Computed values

Mo3WTe8 in Pmm2, no. 25, under uniaxial strain of +2% in the [001] direction; rev-vdW-DF2 (remark: doubtful); hole conductivity effective mass (directional harmonic mean) 1.401 mₑ
C54 titanium disilicide, (001) biaxial strain, ε = +3.6%; PBE; calculated bandgap energy 0.00 eV; vs lab value: unstrained TiSi2 (face-centred orthorhombic, Fddd): band gap = 0 eV (a metal, no gap)
Al2YLaO6 in P4/mmm, no. 123, under 10 GPa; PBE; calculated bandgap energy 3.26 eV
AlGaNP in Pmm2, no. 25, under uniaxial strain of -0.5% in the [100] direction; PBE; unit cell dimension a 3.492 Å; lattice constant b 3.573 Å; c-axis lattice parameter 4.962 Å; calculated density 3.800 g/cc; mean NN distance 2.081 Å; shortest N–neighbor distance in the first coordination shell 1.971 Å
AlGa2InP4 in Pm, no. 6; PET-OMAD-S (machine-learned potential); formation energy -0.38 eV atom⁻¹
MoWNb2Te8 in Pmm2, no. 25; rev-vdW-DF2; formation energy -0.29 eV atom⁻¹
sillimanite (Al2SiO5), +2% [001] uniaxial strain, lateral dimensions fixed; PBEsol; hole conductivity effective mass (directional harmonic mean) 2.463 mₑ; axial stress under uniaxial loading (tensile positive) 5.490 GPa
Be4Se3S in P-43m, -1% biaxial strain in the (111) plane; HSE06@PBE; calculated bandgap energy 3.38 eV
CoWP in Pnma, +1.5% biaxial strain in the (001) plane; PBE; maximum distance from W to its first-shell neighbors 3.136 Å; out-of-plane strain normal to (001) -1.169 %
Bi2AlTlHf in P-4m2, no. 115; PBEsol; calculated density 8.859 g/cc; mean NN distance 2.989 Å; unit cell dimension a 4.151 Å; c-axis lattice parameter 9.007 Å; average of the 4 shortest interatomic distances from the Bi site 2.944 Å
hexagonal gadolinium oxide; CHGNet 0.3.0 (machine-learned potential); C44 58.84 GPa; Poisson's ratio (Hill) 0.369; polycrystalline longitudinal sound velocity 4.993 km s⁻¹; transverse sound velocity v_t of the polycrystalline aggregate 2.273 km s⁻¹; Debye temperature Θ_D from the average sound velocity 312.8 K; vs lab value: Gd2O3 (C2/m): Debye temperature = 362 K (polycrystal, from elastic constants, sonic resonance); Gd2O3 (cubic, Ia-3): Poisson's ratio = 0.276 (293 K)
Sn2HfGeO8 in Imm2, no. 44; PBE; mean atomic volume 11.9 Å³/atom
SnSi4C5 in P3m1, +4.5% uniaxial strain along [11-20]; PBEsol; static dielectric constant ε_0 11.5
berthierite (FeSb2S4) in Pnma, +2.4% biaxial strain in the (001) plane, other dimensions held; PBE0; calculated bandgap energy 2.50 eV
MgSiN2 in R3m, on the lattice of MgGeN2; PBEsol; CBM effective mass 0.22 mₑ
ε-InSe in P-6m2, +3% biaxial strain in the (0001) plane, other dimensions held; PET-OMAD-S+D3(BJ) (machine-learned potential); strain-induced change in total energy 13.91 meV/atom; average in-plane stress (tensile positive) 2.519 GPa
CuBa2TeSe6 in I4/m, no. 87, under 1 GPa; r²SCAN; relative volume change -2.279 %
wurtzite SiGe in P63mc, +3% biaxial strain in the (0001) plane; PBEsol; unit cell dimension a 4.016 Å; c-axis lattice parameter 6.382 Å; calculated density 3.752 g/cc; mean NN distance 2.419 Å; shortest Ge–neighbor distance in the first coordination shell 2.419 Å; maximum distance from Ge to its first-shell neighbors 2.444 Å
Pt3Ti3Ge2Si in I-4m2, no. 119; PBEsol; calculated bandgap energy 0.87 eV
alpha-manganese telluride in P63/mmc, no. 194, -3% biaxial (0001) strain at constant perpendicular cell length; HSE06; total magnetic moment per atom 0.00 μB per atom
SnSi2CGe2 in P3m1, no. 156, -3% [0001] uniaxial strain, lateral dimensions fixed; r²SCAN; strain-induced change in total energy 12.77 meV/atom; axial stress under uniaxial loading (tensile positive) -7.009 GPa
SnGeSe2 in R3m, no. 160; PBE; lowest optical phonon frequency at Γ (imaginary shown as negative) 56.23 cm-1
BaPd2As2 in P4/mmm; PBEsol; unit cell dimension a 4.342 Å; c-axis lattice parameter 5.609 Å; calculated density 7.854 g/cc; mean NN distance 2.727 Å; vs lab value: a = 4.346, c = 5.758 Å (CeMg2Si2 type)
GaNa2 in I4/mcm, no. 140; PBE; N(E) within ~0.2 eV of E_F 0.409 states/eV per atom